First-principles data

With PBEsol, we obtain for LaIr3Pb2 (P6/mmm) (remark: without LO-TO splitting) a highest-frequency Γ mode without LO–TO splitting of 196 cm^-1.

Calculations on Al2CO (R3m) (cell parameters taken from Ga2CO) with PBE (remark: without LO-TO splitting) yield a highest-frequency Γ mode without LO–TO splitting of 696 cm^-1.

With EAM (force field), we obtain for FePt2Ni2 (Imm2) (remark: without LO-TO splitting) a highest-frequency Γ mode without LO–TO splitting of 266 cm^-1.

Calculations on a nanosheet of InS (uniaxial strain εyy = -0.75%, y in-plane and ⊥ shortest lattice vector) with PET-OMAD-S (machine-learned potential) (remark: without LO-TO splitting) yield a highest-frequency Γ mode without LO–TO splitting of 290 cm^-1.

Calculations on AuMn (Pm-3m) with WC (remark: not the ground state; without LO-TO splitting) yield a highest-frequency Γ mode without LO–TO splitting of 173 cm^-1.

With PBE, we obtain for Ca6PSbCl6 (P4/mmm) (on the lattice of Ca6PAsCl6) (remark: without LO-TO splitting) a highest-frequency Γ mode without LO–TO splitting of 324 cm^-1.

With PET-MAD-S 1.6 (machine-learned potential), we obtain for Cs2CuInI6 (Fm-3m) (remark: without LO-TO splitting) a highest-frequency Γ mode without LO–TO splitting of 126 cm^-1.

With SevenNet-l3i5 (machine-learned potential), we obtain for Y2V2AlSb (Amm2) (remark: not the ground state; without LO-TO splitting) a highest-frequency Γ mode without LO–TO splitting of 324 cm^-1.

Calculations on rock-salt TiN (Fm-3m) with revPBE (remark: without LO-TO splitting) yield a highest-frequency Γ mode without LO–TO splitting of 492 cm^-1.

Calculations on Fe2Co3Pt3 (P-4m2) with EAM (force field) (remark: without LO-TO splitting) yield a highest-frequency Γ mode without LO–TO splitting of 259 cm^-1.

As measured, unstrained ZnS (F-43m) has a highest zone-centre phonon of 278 cm⁻¹ (at 16 K, by Raman scattering). Calculations on 4H-ZnS ((0001) biaxial strain, ε = -1.6%) with Stillinger-Weber (force field) (remark: without LO-TO splitting) yield a highest-frequency Γ mode without LO–TO splitting of 481 cm^-1.

Calculations on PbGe9 (C2) with PET-OMAD-S (machine-learned potential) (remark: without LO-TO splitting) yield a highest-frequency Γ mode without LO–TO splitting of 182 cm^-1.

With SevenNet-l3i5 (machine-learned potential), we obtain for YIn2AlO6 (R3) (remark: without LO-TO splitting) a highest-frequency Γ mode without LO–TO splitting of 626 cm^-1.

With PBE, we obtain for ordered ZnS0.5Te0.5 (P-4m2) ((110) biaxial strain, ε = -1.5%) (remark: without LO-TO splitting) a highest-frequency Γ mode without LO–TO splitting of 252 cm^-1.

With rSCAN, we obtain for B2 RhAl (3 GPa) (remark: without LO-TO splitting) a highest-frequency Γ mode without LO–TO splitting of 286 cm^-1.

With SevenNet-0 (machine-learned potential), we obtain for a sheet of NbSe2 (+2.4% biaxial strain in its plane) (remark: without LO-TO splitting) a highest-frequency Γ mode without LO–TO splitting of 261 cm^-1.